crystal & space group & case & measured & method & remark & result \\
\hline
Na2O & Fm-3m & at 5 GPa & - & PET-OMAD-S (machine-learned potential) & - & aggregate compressional wave velocity VP 6.600 km/s; aggregate shear-wave velocity VS 3.659 km/s; Debye temperature from elastic constants 516.1 K \\
Ag₂CuSn & I-4m2, tetragonal & - & - & GGA-PBEsol & - & c33 128.8 GPa; c44 37.46 GPa; polarization-averaged intraband plasma energy 6.637 eV; in-plane Drude plasma frequency 7.061 eV; c-axis Drude plasma frequency 5.694 eV; directionally averaged resistivity–mean free path product 12.31 10⁻¹⁶ Ω m² \\
TiIn₃N₄ & Pm-3m, cubic & - & - & GGA-PBEsol & doubtful: the cell and its end members may not have kept one structure & mixing energy relative to TiN and InN in the Fm-3m structure 243.7 meV per atom \\
ordered Cs₀.₇₅Li₀.₂₅F & Pm-3m, cubic & - & - & optB88-vdW & - & cell volume per atom 25 Å3/atom \\
Hf3ZrC4 & Pm-3m & - & - & GGA-PBEsol & - & aggregate compressional wave velocity VP 6.639 km/s; aggregate shear-wave velocity VS 4.060 km/s; Debye temperature from elastic constants 577.6 K \\
Mo₃Rh & P-6m2, hexagonal & - & - & GGA-PBE & - & DOS within ~0.2 eV of EF 0.999 states/eV per atom; mean Fermi speed 3.940 10⁵ m/s \\
AlBP2 & P3m1 & - & - & HSE06@PBE & - & calculated smallest valence-to-conduction band gap at the same k-point 2.092 eV \\
NbW2 & I4/mmm & - & - & WC & - & DOS within ~0.2 eV of EF 0.393 states/eV per atom; mean Fermi speed 8.392 10⁵ m/s \\
KAsS₂ & R-3m, rhombohedral & - & - & GGA-PBEsol & - & density ρ 3.307 g/cm^3; mean nearest-neighbour distance 2.721 Å; unit-cell parameter a 3.779 Å; lattice parameter c 21.70 Å; average As-site bond length (6 nearest neighbors) 2.592 Å \\
RuTi₂C₂N & P-3m1, trigonal & on the lattice of HfTi2C2N & - & GGA-PBEsol & - & mean nearest-neighbour distance 2.180 Å; average Ru-site bond length (6 nearest neighbors) 2.169 Å \\
wurtzite beryllium sulphide & - & - & - & PET-OMAD-S (machine-learned potential) & - & Voigt–Reuss–Hill shear modulus 63.64 GPa; E_Hill 155.2 GPa; c11 183.1 GPa; c12 54.13 GPa; c13 34.84 GPa; c33 214.6 GPa \\
orthorhombic iron disulphide & - & +3% uniaxial strain along [001] & unstrained FeS2 (Pnnm): highest zone-centre phonon = 455 cm⁻¹ (Raman scattering) & GGA-PBEsol & without LO-TO splitting & ω_max(Γ) 476 cm⁻¹ \\